DFT-PBEsol run on ordered Zn₀.₅Cd₀.₅Se₀.₅Te₀.₅ [Pmm2], -1% uniaxial strain along [010] finished: longest Se bond length in the first coordination shell = 2.634 Å, mean transverse strain ε_trans = 0.319 %
DFT-PBE run on ScZn3B [Pm-3m] finished: calculated energy gap = 0.00 eV
B3LYP run on YInAlN3 [P3m1], -3% biaxial strain in the (0001) plane finished: calculated energy gap = 2.89 eV
DFT-PBEsol run on Ge3S2Se [P-3m1] finished: isotropic shear modulus μ (Hill approximation) = 51.90 GPa, E_VRH = 124.8 GPa, elastic modulus C11 = 135.1 GPa, elastic modulus C12 = 28.36 GPa, elastic modulus C13 = 46.45 GPa, elastic modulus C33 = 115.0 GPa
DFT (r2SCAN) run on TaTiSi2 [Cmmm], +1.6% biaxial strain in the (010) plane finished: DOS within ~0.2 eV of EF = 0.505 states/eV per atom, ΔE vs. the undeformed cell = 8.581 meV/atom, average in-plane normal stress (+ tensile, − compressive) = 5.640 GPa
PBE+U run on Ba₂CrFeO₅ [Cc] finished: lattice parameter a = 18.00 Å, cell parameter along the b axis = 5.761 Å, length of lattice vector c = 5.710 Å, conventional-cell β = 107.3 deg
PET-OMat-S (machine-learned potential) run on InGaPBi [Pmm2] finished: min. optical phonon freq. at Γ (imag. as negative) = 44.98 cm^-1
DFT-PBE run on NbC [P6₃/mmc], on the lattice of NbN finished: DOS within ~0.2 eV of EF = 0.549 states/eV per atom
rSCAN run on ordered TiSe₁.₅Te₀.₅ [P-3m1] finished: DOS within ~0.4 eV of EF = 0.347 states/eV per atom
PET-OMAD-S (machine-learned potential) run on WP [P-6m2] finished: cell volume per atom = 14.2 Å3/atom; vs lab value: WP (Pnma): volume = 14.39 Å³/atom (diffraction)
DFT-PBEsol run on Al₃NPSb [Cm], +1.5% uniaxial strain along [100] finished: DOS within ~0.2 eV of EF = 0.182 states/eV per atom, ΔE vs. the undeformed cell = 1.745 meV/atom, uniaxial stress (tension positive) = 2.024 GPa
HSE06@PBE run on HfWO₅ [Pmn2₁] finished: calculated lowest direct bandgap = 2.504 eV
DFT (LDA) run on ScGaAl₂O₆ [R3], +1.2% biaxial strain in the (10-10) plane finished: ΔE vs. the undeformed cell = 3.044 meV/atom, average in-plane normal stress (+ tensile, − compressive) = 4.635 GPa
DFT-PBEsol run on LiMnPO₄ [P-42₁m] (remark: not the ground state) finished: largest local magnetic moment (spin contribution) = 4.446 Bohr magnetons, total-energy difference E − E(ordered I-4) = 35.83 meV/atom; vs lab value: LiMnPO4 (olivine, Pnma): ordered moment = 5.2 μB (for Mn, neutron diffraction)
DFT (r2SCAN) run on HfSn₃O₈ [I-42m], at 7.5 GPa finished: cell volume per atom = 10.9 Å3/atom
DFT (LDA) run on MgSiN₂ [P-6m2] finished: cell volume per atom = 12.7 Å3/atom
PET-OMAD-S (machine-learned potential) run on InAuSb₂ [P3m1], on the lattice of InGaSb2 (remark: without LO-TO splitting) finished: ω_max(Γ) = 160 cm^-1
DFT-PBEsol run on Mo₃Si [Fm-3m] finished: DOS within ~0.2 eV of EF = 0.702 states/eV per atom, ⟨vF⟩ = 4.603 10⁵ m/s
PET-MAD-S 1.6+D3(BJ) (machine-learned potential) run on Y6ScAlN8 [C2/m] finished: incompressibility = 164 GPa
DFT (LDA) run on MnPS3 [C2/m], +1.5% uniaxial strain along [010] finished: net magnetization = 0.00 μB per atom
PET-OMat-S (machine-learned potential) run on ordered ZnS₀.₅Se₀.₅ [P3m1], +1.5% uniaxial strain along [11-20] finished: ΔE vs. the undeformed cell = 1.245 meV/atom, uniaxial stress (tension positive) = 1.204 GPa
CHGNet 0.3.0 (machine-learned potential) run on Ba₂FeNbO₆ [P4/mmm], -1.6% biaxial strain in the (110) plane finished: cell volume per atom = 13.7 Å3/atom
DFT (LDA) run on ordered Mg₀.₅Zn₀.₅O [P3m1], +1.5% biaxial strain in the (0001) plane finished: calculated energy gap = 1.83 eV; vs lab value: Mg0.5Zn0.5O (alloy, P63mc): band gap = 4.5 eV (film)
HSE06@PBE run on ordered Ga₁.₅Al₀.₅O₃ [R3], on the lattice of In3AlO6 finished: calculated lowest direct bandgap = 3.021 eV; vs lab value: Ga1.5Al0.5O3 (alloy, monoclinic beta, C2/m): band gap = 5.15 eV (film, XPS energy loss onset)
SevenNet-0 (machine-learned potential) run on MnFe₂Ni₉ [P-3m1], +1.5% uniaxial strain along [1-100], other dimensions held finished: ΔE vs. the undeformed cell = 2.167 meV/atom, uniaxial stress (tension positive) = 4.074 GPa
DFT (r2SCAN) run on NiSi2 [Fm-3m], +2.25% shear strain between [001] and [110] finished: DOS within ~0.2 eV of EF = 0.273 states/eV per atom, ⟨vF⟩ = 6.632 10⁵ m/s, ΔE vs. the undeformed cell = 1.794 meV/atom, shear stress σs = 2.060 GPa
MACE-MPA-0 (machine-learned potential) run on Pb₄GeSeTe₄ [R3m], +1.6% biaxial strain in the (0001) plane finished: cell volume per atom = 33.3 Å3/atom
DFT-PBEsol run on Ti₄C₃N [Pm-3m] finished: DOS within ~0.2 eV of EF = 0.220 states/eV per atom, isotropic shear modulus μ (Hill approximation) = 207.9 GPa, E_VRH = 499.3 GPa, elastic modulus C11 = 583.1 GPa, elastic modulus C12 = 125.5 GPa, elastic modulus C44 = 195.1 GPa
DFT-PBE run on TiZn₂ [P6₃/mmc] finished: formation enthalpy = -0.19 eV per atom
DFT-PBE run on ordered Si₀.₅Ge₀.₅ [Cm], +1.6% biaxial strain in the (010) plane, other dimensions held finished: min. optical phonon freq. at Γ (imag. as negative) = 90.45 cm^-1
GW (G0W0@PBE) run on PbSiC₂ [R3m] finished: calculated lowest direct bandgap = 1.467 eV
DFT-PBE run on ordered Ta₀.₅Nb₁.₅Se₃ [Pm], +2% biaxial strain in the (001) plane finished: cell volume per atom = 21.2 Å3/atom